DFT results

Formula & Symmetry & Case & Functional & Remark & Result & measured \\
\hline
TiGeO4 & Cmmm, no. 65 & using the ZrGeO4 cell parameters & LDA & - & hole conductivity effective mass (directional harmonic mean) 1.748 m₀ & - \\
Li5PO & P4/mmm, no. 123 & - & LDA & - & hole conductivity effective mass (directional harmonic mean) 0.365 m₀ & - \\
3R-MoS2 & - & applied [1-100]–[0001] shear of +3% & non-SCC DFTB+LJ (tight binding) & - & hole conductivity effective mass (directional harmonic mean) 0.741 m₀ & unstrained MoS2 (2H, P63/mmc): hole mass = 0.8 m_e (in the basal plane, 20 K, ARPES) \\
36H-SiC & P3m1, no. 156 & applied [0001]–[11-20] shear of +2.25% & GFN1-xTB (tight binding) & doubtful: the result may have an error that comes from the set-up or the analysis & hole conductivity effective mass (directional harmonic mean) 1.728 m₀ & unstrained SiC (phase not stated): hole mass = 1 m_e (mean value) \\
orthorhombic Bi2Se3 & - & - & PBEsol & doubtful & hole conductivity effective mass (directional harmonic mean) 0.306 m₀ & Bi2Se3 (R-3m): hole mass = 0.12 m_e \\
SrAlGeH & P3m1, no. 156 & - & r2SCAN & - & hole conductivity effective mass (directional harmonic mean) 5.504 m₀ & - \\
KRuF6 & R-3, no. 148 & - & r2SCAN & - & hole conductivity effective mass (directional harmonic mean) 4.930 m₀; largest atomic spin magnetic moment 2.186 Bohr magnetons; 50th-percentile optical transition energy 7.519 eV & - \\
YVIr2Sb2 & Pmn21, no. 31 & - & r2SCAN & doubtful & hole conductivity effective mass (directional harmonic mean) 0.735 m₀ & - \\
Mg3TeSe2 & Immm & -1% biaxial strain in the (010) plane & WC & - & hole conductivity effective mass (directional harmonic mean) 0.446 m₀; energy difference ΔE with respect to the unstrained lattice 1.944 meV per atom; average in-plane normal stress (+ tensile, − compressive) -1.455 GPa & - \\
BaSbAsO6 & P312, no. 149 & - & PBEsol & doubtful & hole conductivity effective mass (directional harmonic mean) 3.301 m₀ & - \\
La4Ti3O12 & R-3, no. 148 & ε_biax = -3% in the (11-20) plane, all other strains zero & r2SCAN & - & hole conductivity effective mass (directional harmonic mean) 1.181 m₀; average in-plane normal stress (+ tensile, − compressive) -13.34 GPa & - \\
AgCd2SbSe4 & Cm, no. 8 & - & PBEsol & - & hole conductivity effective mass (directional harmonic mean) 1.131 m₀ & - \\
C10H6P4O4 & Fmmm, no. 69 & - & r²SCAN+D3(BJ) & - & hole conductivity effective mass (directional harmonic mean) 0.215 m₀ & - \\
Sb3AuO6 & P2/m, no. 10 & - & PBEsol & doubtful: the gap is so narrow that the bands may be inverted & hole conductivity effective mass (directional harmonic mean) 1.696 m₀ & - \\
C12H12N2Te2 & P-1, no. 2 & - & r²SCAN+D3(BJ) & - & hole conductivity effective mass (directional harmonic mean) 1.295 m₀ & - \\
OII-HfO2 & - & +3% isotropic strain within the (001) plane & r2SCAN & doubtful & hole conductivity effective mass (directional harmonic mean) 0.975 m₀; energy difference ΔE with respect to the unstrained lattice 22.37 meV per atom & - \\
YScCu2O4 & P-3m1, no. 164 & -2.4% isotropic strain within the (0001) plane & TASK & doubtful & hole conductivity effective mass (directional harmonic mean) 6.282 m₀ & - \\
PbZn3Se3Te & Imm2, no. 44 & - & PBEsol & - & hole conductivity effective mass (directional harmonic mean) 0.603 m₀ & - \\
alpha-tetrathiafulvalene (C6H4S4) & P21/c & at 1.5 GPa & r²SCAN+rVV10 & - & hole conductivity effective mass (directional harmonic mean) 1.718 m₀ & - \\
ordered ZnS0.5Se0.5 & Cm, no. 8 & -0.5% axial strain in the [100] direction & PBEsol & - & hole conductivity effective mass (directional harmonic mean) 0.333 m₀; energy difference ΔE with respect to the unstrained lattice 0.163 meV per atom; uniaxial stress (tension positive) -0.421 GPa & - \\
LaYAl2O6 & Imm2, no. 44 & at a pressure of 12 GPa & r2SCAN & doubtful & hole conductivity effective mass (directional harmonic mean) 1.048 m₀ & - \\
SbF4 & P1, no. 1 & - & r²SCAN+D3(BJ) & - & hole conductivity effective mass (directional harmonic mean) 1.631 m₀ & - \\
InGaAl3Sb5 & Cm, no. 8 & - & GAM & doubtful: the gap is so narrow that the bands may be inverted & hole conductivity effective mass (directional harmonic mean) 0.057 m₀ & - \\
LaSnTe3 & P-31m & - & LDA & doubtful & hole conductivity effective mass (directional harmonic mean) 0.503 m₀ & - \\